1. orthorhombic Cd3O8Sn5 [Imm2]: PBE+D3(BJ) a 5.508 Å, b-axis lattice constant 5.648 Å, c-axis length 17.69 Å, mass density 6.390 g/cm3, ⟨d_NN⟩ 2.212 Å
2. alpha-AlH3, +1% uniaxial strain along [0001]: PET-OMAD-S (machine-learned potential) wavenumber of the lowest-lying optical phonon at the Brillouin zone centre (negative if imaginary) 268.1 cm⁻¹
3. trigonal CdCuInO3 [P3m1], at 15 GPa: r2SCAN meta-GGA electronic density of states near the Fermi level (within about 0.2 eV) 0.309 states/eV per atom
4. monoclinic As5SbSe4Te5 [Cm]: MACE-MPA-0 (machine-learned potential) wavenumber of the lowest-lying optical phonon at the Brillouin zone centre (negative if imaginary) -47.52 cm⁻¹
5. trigonal S [P3121]: DFT (PBEsol) theoretical E_gap 2.4 eV [measured: S (native sulfur, Fddd): band gap 2.6 eV (approximate)]
6. rhombohedral Li2NbO6Ta [R3], -0.8% uniaxial strain along [11-20]: DFT (PBEsol) c-axis length 13.82 Å, mass density 6.090 g/cm3, ⟨d_NN⟩ 1.927 Å, minimum first-shell distance around Li 2.019 Å, longest center-to-vertex distance in the Li coordination polyhedron 2.280 Å, average strain perpendicular to the loading direction 0.178 %
7. trigonal Ag2Au7Sn3 [P3m1]: DFT (PBEsol) cell volume per atom 19 Å³/atom
8. tetragonal CGe2SnZr2 [I-4m2], -3% biaxial strain in the (001) plane: LAK electronic density of states near the Fermi level (within about 0.2 eV) 0.412 states/eV per atom, average in-plane stress (tensile positive) -2.366 GPa
9. cubic CZr: optB86b-vdW cell volume per atom 13 Å³/atom [measured: volume 12.98 Å³/atom (298 K, diffraction)]
10. rhombohedral Hf2InLiO6 [R3]: SevenNet-0 (machine-learned potential) wavenumber of the lowest-lying optical phonon at the Brillouin zone centre (negative if imaginary) 100.3 cm⁻¹
11. hexagonal O2Si [P6222]: WC energy relative to the C2221 phase 2.70 meV atom⁻¹
12. AlB2-type B2Ho, +2% biaxial strain in the (0001) plane: PBE+U (remark: doubtful: the cell isn't fully relaxed) cell volume per atom 13 Å³/atom [measured: unstrained B2Ho (P6/mmm): volume 11.85 Å³/atom (diffraction)]
13. LiTaO3 [R-3c]: r2SCAN meta-GGA theoretical E_g (direct) 3.843 eV [measured: LiTaO3 (R3c): smallest direct gap 4.9 eV (298 K)]
14. hexagonal FeTe [P63/mmc], -1% uniaxial strain along [0001]: DFT (PBEsol) magnetization M 0.7 μ_B/atom
15. monoclinic Hf2NiSi4Zr [Pm]: LAK (remark: doubtful: it includes the strain energy of another functional's geometry) formation energy from the elements -0.5 eV per atom
16. monoclinic HfSi4Ta3 [Pm]: PET-MAD-S 1.6 (machine-learned potential) cell volume per atom 15 Å³/atom
17. tetragonal NbO6Sr2Ti [P4/mmm], +1.5% biaxial strain in the (110) plane: DFT (PBEsol) a 3.971 Å, c-axis length 8.035 Å, mass density 5.401 g/cm3, ⟨d_NN⟩ 2.138 Å, minimum first-shell distance around O 1.986 Å, longest center-to-vertex distance in the O coordination polyhedron 2.017 Å
18. tetragonal BaNi2P2 [I4/mmm], -1% biaxial strain in the (001) plane: PBEsol+SOC electronic density of states near the Fermi level (within about 0.2 eV) 0.749 states/eV per atom
19. Mg3S2Te [P3m1]: PET-OMAD-S (machine-learned potential) wavenumber of the lowest-lying optical phonon at the Brillouin zone centre (negative if imaginary) 44.18 cm⁻¹
20. GeS4Sb2, 2D form: DFT-LDA (remark: doubtful) electron affinity 4.9 eV
21. CsTlTiF6 [P3m1]: DFT (PBEsol) theoretical E_gap 4.1 eV
22. wurtzite GaN, -0.75% biaxial strain in the (0001) plane: DFT (PBE) a 3.194 Å, c-axis length 5.261 Å, mass density 5.982 g/cm3, ⟨d_NN⟩ 1.958 Å, minimum first-shell distance around Ga 1.958 Å, longest center-to-vertex distance in the Ga coordination polyhedron 1.973 Å [measured: unstrained GaN (P63mc): density 6.095 g/cm³; unstrained GaN (wurtzite, P63mc): a = 3.189, c = 5.186 Å (298 K)]
23. trigonal ordered Sc0.5In0.5N [P3m1], +0.75% biaxial strain in the (0001) plane: B3LYP theoretical E_gap 2.9 eV
24. IrCo3 [Cmmm], +1.5% biaxial strain in the (001) plane: DFT (PBEsol) longest center-to-vertex distance in the Ir coordination polyhedron 2.570 Å, (001) out-of-plane strain -0.845 %
25. Ga3AlO6 [Cm], -2.4% biaxial strain in the (100) plane, other dimensions held: DFT (PBE) theoretical E_gap 2.9 eV [measured: Al0.5Ga1.5O3 (alloy, monoclinic beta, C2/m): band gap 5.15 eV (film, XPS energy loss onset)]
26. monoclinic Ag2CO3 [P21/m], +1.2% shear strain between [100] and [010]: PBE+D3 theoretical E_g (direct) 1.159 eV
27. AgZn [P4/mmm], started as P4/mmm: MACE-MPA-0 (machine-learned potential) (remark: doubtful) formation energy from the elements 0.0 eV per atom [measured: AgZn (β-brass (B2), Pm-3m): formation enthalpy -6.27 kJ/mol (298 K)]
28. alpha-MoSi2 [I4/mmm]: PBEsol+SOC theoretical E_gap 0.0 eV
29. trigonal PbSeTe5Zn5 [P3m1]: MACE-MPA-0 (machine-learned potential) elastic tensor component C11 63.50 GPa, elastic tensor component C12 30.62 GPa, elastic tensor component C13 23.37 GPa, elastic tensor component C33 69.41 GPa, elastic tensor component C44 -1.57 GPa
30. tetragonal Co3Ni3Sb2 [P4mm]: DFT (PBEsol) cell volume per atom 12 Å³/atom
31. InTe, 2D form: HSE06@PBE electron affinity 3.8 eV
32. Ga4AlAs3Sb2 [Cm], -0.8% biaxial strain in the (001) plane: DFT (PBE) strain energy per atom 1.224 meV atom⁻¹, average in-plane stress (tensile positive) -0.874 GPa